## ordered W$_{0.5}$Mo$_{0.5}$N (Pmc2$_{1}$), +1.5% biaxial strain in the (100) plane
r2SCAN results
lattice parameter along the a axis: 2.829 Å
b-axis lattice constant: 5.089 Å
unit cell dimension c: 5.743 Å
ρ$_{calc}$: 12.36 g/cm³
mean nearest-neighbor separation: 2.177 Å
shortest center-to-vertex distance in the Mo coordination polyhedron: 2.208 Å

## Cs$_{2}$HgF$_{4}$ (I4/mmm), at 2 GPa
PBEsol results
lattice parameter along the a axis: 4.558 Å
unit cell dimension c: 14.15 Å
ρ$_{calc}$: 6.127 g/cm³
mean nearest-neighbor separation: 2.414 Å
measured: Cs2HgF4 (I4/mmm) at ambient pressure: a = 4.625 Å (single crystal, single-crystal diffraction)

## Pd$_{3}$NiGe$_{4}$ (Pm), at 7.5 GPa
PBEsol results
lattice parameter along the a axis: 5.550 Å
b-axis lattice constant: 3.486 Å
unit cell dimension c: 6.000 Å
ρ$_{calc}$: 9.562 g/cm³
mean nearest-neighbor separation: 2.410 Å
shortest center-to-vertex distance in the Ge coordination polyhedron: 2.381 Å

## TmNiGe$_{2}$ (Immm)
PBE results
lattice parameter along the a axis: 4.140 Å
b-axis lattice constant: 8.480 Å
unit cell dimension c: 15.86 Å

## Ni$_{3}$SO$_{6}$ (R3), no spin
PBE results
lattice parameter along the a axis: 4.920 Å
unit cell dimension c: 15.21 Å
ρ$_{calc}$: 4.752 g/cm³
mean nearest-neighbor separation: 1.699 Å

## ordered Sn$_{0.5}$Ge$_{0.5}$Se$_{0.5}$Te$_{0.5}$ (Pm), +0.8% uniaxial strain along [010]
rev-vdW-DF2 results
lattice parameter along the a axis: 4.576 Å
b-axis lattice constant: 4.202 Å
unit cell dimension c: 11.62 Å
ρ$_{calc}$: 5.913 g/cm³
mean nearest-neighbor separation: 2.732 Å
shortest center-to-vertex distance in the Te coordination polyhedron: 2.752 Å

## TaNbMo2P4 (Amm2), +3% biaxial strain in the (001) plane
r2SCAN results
lattice parameter along the a axis: 3.376 Å
b-axis lattice constant: 6.690 Å
unit cell dimension c: 11.12 Å
ρ$_{calc}$: 7.799 g/cm³
mean nearest-neighbor separation: 2.506 Å
shortest center-to-vertex distance in the Nb coordination polyhedron: 2.547 Å

## Sr$_{2}$PdO$_{3}$ (Immm), +3.6% biaxial strain in the (001) plane
PBE results
lattice parameter along the a axis: 3.715 Å
b-axis lattice constant: 4.178 Å
unit cell dimension c: 12.69 Å
ρ$_{calc}$: 5.561 g/cm³
mean nearest-neighbor separation: 2.183 Å
shortest center-to-vertex distance in the Sr coordination polyhedron: 2.434 Å
measured: Sr2PdO3 (Immm): a = 3.539, b = 3.985, c = 12.847 Å (diffraction, on the paper's own axes); unstrained Sr2PdO3 (Immm): density = 6.06 g/cm³ (X-ray density, X-ray powder diffraction)